Na₂BiSbSe₄ in P2/m was studied in HSE, where its theoretical minimum direct band gap equals 1.606 eV.
Within PET-MAD-S 1.6 (machine-learned potential), V6PtAl in Pm-3 is found to have a lowest optical phonon frequency at Γ (imaginary shown as negative) of 125.9 cm-1.
In₄Ga₃N₃As₄ in R3m was studied in r²SCAN (remark: without LO-TO splitting), where its maximum zone-center phonon frequency (no LO-TO splitting) equals 612 cm-1.
Within r²SCAN, LaZnSi in P6̄m2 is found to have a unit-cell parameter a of 4.209 Å, a c-axis lattice parameter of 4.422 Å, a D_calc of 5.686 g/cc, an average nearest-neighbor distance of 2.715 Å and a mean interatomic distance between silicon and its 3 nearest neighbouring atoms of 2.430 Å.
Be2Si2P3As in C2 was studied in N12, where its polycrystalline shear wave velocity equals 4.971 km/s and its Debye temperature from elastic constants equals 642.5 K.
Within r²SCAN, SrCa₃TeS₃ in Amm2 is found to have a formation energy of -2.3 eV atom⁻¹.
Bi₂Se₃ in P3̄m1 was studied in HSE06+D3(BJ), where its theoretical minimum direct band gap equals 0.778 eV. Experiment gives Bi2Se3 (trigonal layered, R-3m) a band gap of 0.2 eV (optical measurement).
Within mBJ, Ba₂SrAl₂As₄ in C2/m (at the lattice parameters of Ba₂CaAl₂As₄) is found to have a theoretical band gap Eg of 0.7 eV.